We ran PET-OMAD-S (machine-learned potential) on CaAsP2 (space group P-1) and found that its G_H is 28.54 GPa, its VRH Young's modulus is 72.20 GPa, its Poisson's ratio (Hill) is 0.265, its v_L (polycrystal) is 5.028 km/s, its isotropic aggregate V_S is 2.844 km/s and its Debye temperature from elastic constants is 342.3 K.
We ran HSE06 hybrid DFT on A15 Nb3Sn (space group Pm-3n) (+2.4% uniaxial strain along [001]) and found that its theoretical bandgap is 0.00 eV. Measurements on unstrained Nb3Sn (A15, Pm-3n) find a band gap of 0 eV (a metal, no gap).
When Ca2AlBiO6 (space group No. 225) is calculated with HSE06 hybrid DFT, the theoretical minimum direct band gap is 2.445 eV.
We ran r2SCAN+D3(BJ) on GeAsSe (space group No. 52) (+3% uniaxial strain along [100]) and found that its strain energy is 3.555 meV/atom and its σ (uniaxial, tension positive) is 1.500 GPa.
When ordered Ba0.5Ca1.5Rh3Cu (space group No. 160) (-3.6% uniaxial strain along [0001]) is calculated with r2SCAN+SOC, the near-Fermi-level density of states (DOS, window half-width ≈ 0.4 eV) is 0.833 states/eV per atom.
We ran DFT (PBEsol) on Ni2AgSn (space group No. 216) and found that its heat of formation is 0.07 eV per atom.
When CuAu3Ag2In4Sn2 (space group No. 25) is calculated with r2SCAN meta-GGA, the heat of formation is -0.11 eV per atom.
We ran HSE06+D3 on C4H9NO4Se (space group No. 7) (at 4 GPa) and found that its longest O–X distance (X = first-shell neighbor) is 1.268 Å and its dilatation ΔV/V is -15.07 %.
We ran r2SCAN meta-GGA on a nanosheet of FeOCl (remark: not the ground state) and found that its ionization energy is 7.23 eV.
When Ge5Si4C (space group No. 44) (at 2.5 GPa) is calculated with PET-OMat-S (machine-learned potential), the cell volume per atom is 19.1 Å³/atom.
When C4H4O2 (space group P21) (at 2 GPa) is calculated with r2SCAN+D3(BJ), the cell volume per atom is 8.6 Å³/atom. Measurements on C4H4O2 (P21) at ambient pressure find a volume of 10.37 Å³/atom (118 K, diffraction).
When ordered Hg0.2Zn0.8S0.2Se0.8 (space group No. 160) is calculated with PET-MAD-S 1.6 (machine-learned potential), the heat of formation is -0.75 eV per atom.
When MgCu3S2Se2 (space group No. 160) is calculated with DFT (PBEsol), the heat of formation is -0.37 eV per atom.
We ran Stillinger-Weber (force field) on ordered Cd0.5Zn0.5S0.5Se0.5 (space group No. 186) (+2% biaxial strain in the (10-10) plane, other dimensions held) and found that its strain energy is 9.475 meV/atom and its average in-plane stress (tensile positive) is 3.086 GPa.
We ran DFT-LDA on AlPSnS (space group No. 156) and found that its lowest zone-centre optic mode frequency (negative when imaginary) is 70.77 cm⁻¹.
When LaPtAuGa2 (space group No. 129) is calculated with MS-PBEl, the heat of formation is -0.95 eV per atom.
We ran DFT-LDA on YGe3 (space group No. 63) and found that its near-Fermi-level density of states (DOS, window half-width ≈ 0.2 eV) is 0.326 states/eV per atom.
We ran HSE06 hybrid DFT on UPtIn (space group No. 189) and found that its magnetic moment is 0.72 μ_B/atom. In the lab, it shows a saturation moment per atom of 0.0833 μB (Fe2P type, polycrystal, 4.2 K, spontaneous moment).
When ZrTa6C7 (space group C2/m) is calculated with WC, the theoretical bandgap is 0.00 eV.
We ran HSE06 hybrid DFT on In2SnTe (space group No. 31) and found that its theoretical bandgap is 0.00 eV.
When CrNbN2 (space group No. 8) is calculated with DFT (PBEsol), the avg. NN distance at the Nb site (6 neighbors) is 2.183 Å.
We ran PBEsol+SOC on Np2Pt2Sn (space group No. 127) and found that its theoretical bandgap is 0.00 eV.
When ordered In0.3Ga0.1Al0.6As0.6Sb0.4 (space group No. 5) (+1% uniaxial strain along [100]) is calculated with DFT (PBEsol), the electron band mass is 0.05 m_e.
We ran r2SCAN meta-GGA on HgRu2P (space group No. 63) and found that its cell volume per atom is 15.6 Å³/atom.
When Pt4AsN7 (space group No. 146) is calculated with DFT (PBEsol), the direction-averaged hole mass m_h (harmonic mean) is 0.863 m_e.
When TaCoNi2 (space group Amm2) (-1.5% biaxial strain in the (001) plane) is calculated with WC, the near-Fermi-level density of states (DOS, window half-width ≈ 0.2 eV) is 0.385 states/eV per atom.
We ran r2SCAN meta-GGA on Mg2Hg4Se5S (space group P1) and found that its direction-averaged hole mass m_h (harmonic mean) is 0.182 m_e.
We ran TM on YTiNbIr2 (space group No. 119) and found that its near-Fermi-level density of states (DOS, window half-width ≈ 0.2 eV) is 0.696 states/eV per atom.
We ran DFT (PBEsol) on Y2Ir6B (space group No. 225) (-2% biaxial strain in the (001) plane) and found that its near-Fermi-level density of states (DOS, window half-width ≈ 0.2 eV) is 0.446 states/eV per atom, its strain energy is 16.80 meV/atom and its average in-plane stress (tensile positive) is -9.354 GPa.
We ran PET-OMAD-S (machine-learned potential) on Mg2CuScS4 (space group No. 38) and found that its cell volume per atom is 21.5 Å³/atom.
We ran PBE0@PBE on SnMg2F6 (space group P-62m) (+1% uniaxial strain along [0001], other dimensions held) and found that its theoretical minimum direct band gap is 6.256 eV.
When Ag2InAsSe4 (space group No. 82) (on the lattice of Ag2InAsTe4) is calculated with HSE06 hybrid DFT, the theoretical bandgap is 1.27 eV.